Crystal; Symmetry; Case; Method; Remark; Result; measured
ordered CaZr0.5Ti0.5O3; Fm-3m, No. 225; -; GW (G₀W₀@PBE); -; calculated smallest direct gap 4.091 eV; -
Sr3CrO4F; I4/mcm, No. 140; -; PBE+U; -; net moment 0.0 μB/atom; -
AsSbSTe2; R3m, No. 160; -; optB88-vdW; -; calculated band gap 0.4 eV; -
Sr2TiNbO6; I4/m, No. 87; -1% axial strain in the [100] direction; PBEsol; -; "density of states within about 0.2 eV of the Fermi level 0.211 states/eV per atom; energy relative to the unstrained cell 1.065 meV/atom; uniaxial stress, positive in tension -2.434 GPa"; -
ordered HgS0.5Se0.5; P3m1, No. 156; -; PET-OMat-S+D3(BJ) (machine-learned potential); without LO-TO splitting; top optical phonon 265 cm-1; -
LaYAl2O6; R32, No. 155; -3% [0001] uniaxial strain, lateral dimensions fixed; PBE; -; "energy relative to the unstrained cell 12.04 meV/atom; uniaxial stress, positive in tension -11.86 GPa"; -
Ba2HfZrO6; P4/mmm; -; vdW-DF; -; mean electron mass 0.51 m_e; -
MoP; P4/nmm; -; PET-OMAD-S (machine-learned potential); -; volume 14 Å³/atom; MoP (P-6m2): volume = 14.35 Å³/atom (diffraction)
Sr2Zr2OSe5; Amm2; -; PBE; -; "density 4.664 g/cm³; mean distance to the nearest neighbour 2.600 Å; lattice constant a 6.272 Å; lattice constant b 7.202 Å; lattice constant c 12.12 Å; mean distance from the O site to its 2 nearest neighbours 1.987 Å"; -
NbTi3O8; C222, No. 21; -; PBE; doubtful; "density of states within about 0.4 eV of the Fermi level 0.348 states/eV per atom; spin polarisation near the Fermi level 22.42 %"; -
HfSn3S8; R-3m, No. 166; +0.5% equibiaxial strain in (0001); PBE0@PBE; -; calculated smallest direct gap 2.287 eV; -
Ba2Mn2Sb3Bi; I4mm, No. 107; +3% equibiaxial strain in (001); PBE; -; net moment 0.0 μB/atom; -
CrFe3O6; R3, No. 146; -1% equibiaxial strain in (0001); PBE; -; "largest spin moment on one atom 3.435 μB; energy relative to the unstrained cell 2.173 meV/atom; mean in-plane stress, positive in tension -3.420 GPa"; -
Sc3InN4; P-43m; -; PBE; -; volume 15 Å³/atom; -
KLaRu2O6; P4/mmm, No. 123; +3.6% shear, axes [110] and [001]; AM05; -; density of states within about 0.2 eV of the Fermi level 0.703 states/eV per atom; -
antiperovskite Fe3RhN; Pm-3m, No. 221; -1% equibiaxial strain in (001); PBEsol; -; "density of states within about 0.2 eV of the Fermi level 1.132 states/eV per atom; spin polarisation near the Fermi level -12.73 %; largest spin moment on one atom 2.367 μB; energy relative to the unstrained cell 2.986 meV/atom; mean in-plane stress, positive in tension -4.208 GPa"; -